Computed values

Formula & Symmetry & System & Functional & Remark & Result & experiment \\
\hline
orthorhombic PbSn$_{3}$Te$_{4}$ & Cmmm & indium incorporated on the tin sublattice (site 1 of 2), sublattice concentration 1/12 & DFT-r2SCAN & - & cell parameter a 9.040 Å; unit-cell parameter b 12.81 Å; c lattice constant 4.531 Å; mean dopant-site bond length (CN = 6) 3.161 Å; volumetric strain based on volume per atom -0.544 % & - \\
CsSnF2Br & Cm & - & DFT-PBEsol & - & cell parameter a 7.022 Å; unit-cell parameter b 7.132 Å; c lattice constant 6.022 Å & - \\
monoclinic Bi$_{2}$Si$_{2}$O$_{7}$ & C2/m & germanium incorporated on the silicon sublattice, sublattice concentration 1/6 & DFT-r2SCAN & - & cell parameter a 7.129 Å; unit-cell parameter b 9.264 Å; c lattice constant 4.748 Å; mean dopant-site bond length (CN = 4) 1.746 Å; volumetric strain based on volume per atom 1.169 % & - \\
Al5P2AsSb2 & R3m & - & DFT-HSE06 & - & cell parameter a 4.089 Å; c lattice constant 50.32 Å; ρ 3.522 g/cm3; ⟨d$_{NN}$⟩ 2.461 Å; separation of the closest pair of atoms 2.370 Å & - \\
NiAs-type TiSe & - & sulfur incorporated on the selenium sublattice, sublattice concentration 1/18 & DFT-r2SCAN & - & cell parameter a 3.423 Å; c lattice constant 6.719 Å; mean dopant-site bond length (CN = 6) 2.481 Å; volumetric strain based on volume per atom -0.641 % & - \\
rhombohedral LaYO$_{3}$ & R$\bar{3}$ & strontium incorporated on the yttrium sublattice, sublattice concentration 1/6 & DFT-PBEsol & - & cell parameter a 5.999 Å; c lattice constant 15.33 Å; mean dopant-site bond length (CN = 6) 2.484 Å; volumetric strain based on volume per atom 1.595 % & - \\
hexagonal La$_{3}$Pt$_{2}$AuIn$_{3}$ & P$\bar{6}$2m & - & DFT-r2SCAN & - & cell parameter a 7.774 Å; c lattice constant 4.198 Å; ρ 10.19 g/cm3; ⟨d$_{NN}$⟩ 2.979 Å; average distance from Au to its 6 nearest neighbors 2.870 Å & - \\
tetragonal Ta$_{8}$Ir & I4/mmm & - & DFT-r2SCAN & - & cell parameter a 9.727 Å; c lattice constant 3.321 Å; ρ 17.33 g/cm3; ⟨d$_{NN}$⟩ 2.815 Å; separation of the closest pair of atoms 2.807 Å & - \\
YAB (YAl3B4O12) & R32 & - & DFT-HSE06 & - & cell parameter a 9.270 Å; c lattice constant 7.236 Å & a = 9.287, c = 7.243 Å (X-ray powder diffraction) \\
tetragonal SrRuRhP$_{2}$ & I$\bar{4}$m2 & - & DFT-r2SCAN & - & cell parameter a 3.964 Å; c lattice constant 11.81 Å & - \\
rhombohedral CsICl$_{6}$ & R$\bar{3}$m & - & DFT-HSE06 & - & cell parameter a 10.39 Å; c lattice constant 9.106 Å; ρ 2.765 g/cm3; ⟨d$_{NN}$⟩ 2.627 Å; separation of the closest pair of atoms 2.476 Å & - \\
monoclinic HfTaSe$_{2}$Te$_{2}$ & C2/m & - & r²SCAN+D3(BJ) & - & cell parameter a 26.98 Å; unit-cell parameter b 3.708 Å; c lattice constant 6.440 Å; ρ 8.197 g/cm3; ⟨d$_{NN}$⟩ 2.681 Å; lattice parameter β (conventional cell) 103.7 deg & - \\
tetragonal MnPd$_{6}$Bi & P4/mmm & - & DFT-r2SCAN & - & cell parameter a 4.011 Å; c lattice constant 7.977 Å & - \\
cubic NbCo$_{4}$Ni & F$\bar{4}$3m & - & DFT-r2SCAN & - & cell parameter a 6.601 Å & - \\
monoclinic Ag$_{2}$SbTe$_{2}$Se & Cm & - & DFT-PBEsol & - & cell parameter a 7.209 Å; unit-cell parameter b 12.25 Å; c lattice constant 7.815 Å & - \\
Ta2N & P-31m & O substituting for N (site 2 of 2), 11.1% O & DFT-r2SCAN & - & cell parameter a 5.289 Å; c lattice constant 4.961 Å; mean dopant-site bond length (CN = 6) 2.173 Å; volumetric strain based on volume per atom 0.168 % & - \\
YZrN2 & R-3m & Nb substituting for Zr, 1 in 7 & DFT-r2SCAN & - & cell parameter a 3.315 Å; c lattice constant 16.43 Å; mean dopant-site bond length (CN = 6) 2.309 Å; volumetric strain based on volume per atom -0.898 % & - \\
triclinic In$_{4}$GaP$_{2}$Sb$_{3}$ & P1 & aluminum incorporated on the indium sublattice (site 1 of 4), sublattice concentration 1/16 & DFT-r2SCAN & - & cell parameter a 4.365 Å; unit-cell parameter b 6.164 Å; c lattice constant 11.59 Å; mean dopant-site bond length (CN = 4) 2.501 Å; volumetric strain based on volume per atom -1.148 % & - \\
hexagonal Nb$_{3}$SnS$_{6}$ & P6$_{3}$22 & tantalum incorporated on the niobium sublattice (site 2 of 2), sublattice concentration 1/12 & DFT-r2SCAN & - & cell parameter a 5.827 Å; c lattice constant 14.48 Å; mean dopant-site bond length (CN = 6) 2.475 Å; volumetric strain based on volume per atom 0.006 % & - \\
monoclinic K$_{2}$Li$_{2}$ThS$_{4}$ & C2/m & phosphorus incorporated on the sulfur sublattice (next to 1 Li), sublattice concentration 1/16 & DFT-HSE06 & - & cell parameter a 14.92 Å; unit-cell parameter b 4.167 Å; c lattice constant 7.594 Å; mean separation between the doped site and its nearest neighbour (NN) 2.636 Å; volumetric strain based on volume per atom 0.712 % & - \\
Ni6In2C & Fm-3m & - & DFT-r2SCAN & - & cell parameter a 7.519 Å & - \\
monoclinic Ga$_{8}$P$_{3}$As$_{5}$ & Cm & nitrogen incorporated on the phosphorus sublattice (site 3 of 3), sublattice concentration 1/6 & DFT-r2SCAN & - & cell parameter a 25.55 Å; unit-cell parameter b 3.910 Å; c lattice constant 6.776 Å; mean dopant-site bond length (CN = 4) 2.081 Å; volumetric strain based on volume per atom -3.197 % & - \\
Cu2Sn & P4/nmm & As substituting for Sn, 1 in 8 & DFT-r2SCAN & - & cell parameter a 3.893 Å; c lattice constant 6.144 Å; mean dopant-site bond length (CN = 9) 2.644 Å; volumetric strain based on volume per atom -1.092 % & - \\
monoclinic Ni$_{2}$CuAl$_{4}$ & C2/m & iron incorporated on the nickel sublattice (site 2 of 2), x_Fe = 12.5% & DFT-PBEsol & - & cell parameter a 4.081 Å; unit-cell parameter b 4.082 Å; c lattice constant 21.86 Å; mean dopant-site bond length (CN = 8) 2.465 Å; volumetric strain based on volume per atom -0.236 % & - \\
monoclinic Cu$_{2}$Te & C2/m & bismuth incorporated on the tellurium sublattice, sublattice concentration 1/8 & r²SCAN+D3(BJ) & - & cell parameter a 7.827 Å; unit-cell parameter b 3.848 Å; c lattice constant 7.447 Å; mean dopant-site bond length (CN = 6) 2.762 Å; volumetric strain based on volume per atom 0.006 % & - \\
monoclinic CaV$_{2}$O$_{6}$ & C2/c & titanium incorporated on the vanadium sublattice, sublattice concentration 1/8 & DFT-HSE06 & - & cell parameter a 10.60 Å; unit-cell parameter b 9.956 Å; c lattice constant 5.946 Å; mean dopant-site bond length (CN = 4) 1.817 Å; volumetric strain based on volume per atom 1.221 % & - \\
tetragonal Ba$_{3}$CrO$_{5}$ & I4/mcm & - & DFT-r2SCAN & - & cell parameter a 7.284 Å; c lattice constant 11.72 Å & a = 7.303, c = 11.67 Å (Guinier powder XRD) \\
Li4NbFe3O12 & P2 & Co substituting for Fe (site 2 of 3), 1 in 6 & DFT-r2SCAN & not the ground state & cell parameter a 4.823 Å; unit-cell parameter b 8.127 Å; c lattice constant 4.849 Å; mean dopant-site bond length (CN = 6) 1.839 Å; volumetric strain based on volume per atom 0.029 % & - \\
monoclinic Bi$_{2}$Se$_{3}$O$_{10}$ & C2/c & phosphorus incorporated on the selenium sublattice (3-fold site), sublattice concentration 1/6 & DFT-HSE06 & - & cell parameter a 15.96 Å; unit-cell parameter b 8.072 Å; c lattice constant 8.176 Å; mean dopant-site bond length (CN = 3) 1.542 Å; volumetric strain based on volume per atom 4.817 % & - \\
BaLaCuO4 & Fmm2 & - & DFT-r2SCAN & - & cell parameter a 5.508 Å; unit-cell parameter b 5.509 Å; c lattice constant 12.96 Å; ρ 6.821 g/cm3; ⟨d$_{NN}$⟩ 2.168 Å; average distance from Cu to its 6 nearest neighbors 2.030 Å & - \\
monoclinic InGa$_{3}$AsSb$_{3}$ & Cm & - & DFT-r2SCAN & - & cell parameter a 6.239 Å; unit-cell parameter b 5.538 Å; c lattice constant 10.84 Å; ρ 6.778 g/cm3; ⟨d$_{NN}$⟩ 2.772 Å; lattice parameter β (conventional cell) 91.16 deg & - \\
V3Co & Pm-3n & Li substituting for Co, 1 in 8 & DFT-r2SCAN & - & cell parameter a 4.626 Å; mean dopant-site bond length (CN = 12) 2.624 Å; volumetric strain based on volume per atom 0.668 % & - \\